First-principles data

rutile-type VF2 | r²SCAN+rVV10//rev-vdW-DF2 (remark: not checked against measurements; has imaginary modes; open d shells are described poorly without a U) | formation energy: -3.08 eV/atom
V8O [P42/mnm] | RPBE//rev-vdW-DF2 (remark: not checked against measurements; open d shells are described poorly without a U) | formation energy: -0.44 eV/atom
WOF3 [P212121] | RPBE//rev-vdW-DF2 (remark: not checked against measurements; open d shells are described poorly without a U) | formation energy (from solid W and O₂ gas and F₂ gas): -2.30 eV/atom
Ta5B6 [Cmmm] | optB88-vdW//rev-vdW-DF2 (remark: not checked against measurements) | formation energy: -0.74 eV/atom
Ta2B [I4/mcm] | rev-vdW-DF2 (remark: not checked against measurements; has imaginary modes) | formation energy: -0.53 eV/atom
α-Ta2C | RPBE//rev-vdW-DF2 (remark: not checked against measurements) | formation energy: -0.61 eV/atom; vs experiment: formation enthalpy -210 kJ/mol, or -0.72 eV/atom (298.15 K)
CoN [F-43m] | RPBE//rev-vdW-DF2 (remark: not checked against measurements; has imaginary modes) | formation energy: 0.27 eV/atom
alpha-Zn3P2 [P42/nmc] | rev-vdW-DF2 (remark: not checked against measurements) | formation energy (from solid Zn and black phosphorus): -0.19 eV/atom
AlB2-type NbB2 [P6/mmm] | optB88-vdW//rev-vdW-DF2 (remark: not checked against measurements) | formation energy: -0.68 eV/atom; vs experiment: formation enthalpy -219 kJ/mol (298 K, calorimetry)
cuprite (Cu2O) | RPBE//rev-vdW-DF2 (remark: not checked against measurements) | formation energy: -0.33 eV/atom; vs experiment: formation enthalpy -168.6 kJ/mol (cuprite, 298 K)
CsCl-type RuSi [Pm-3m] | optB88-vdW//rev-vdW-DF2 in VASP | formation energy: -0.48 eV/atom; vs experiment: RuSi (phase not stated): formation enthalpy -67 kJ/mol, or -0.347 eV/atom (298 K)
W2N [R-3m] | RPBE//rev-vdW-DF2 (remark: not checked against measurements) | formation energy: -0.03 eV/atom; vs experiment: W2N (Fm-3m): formation enthalpy -17.2 kcal/mol (298 K)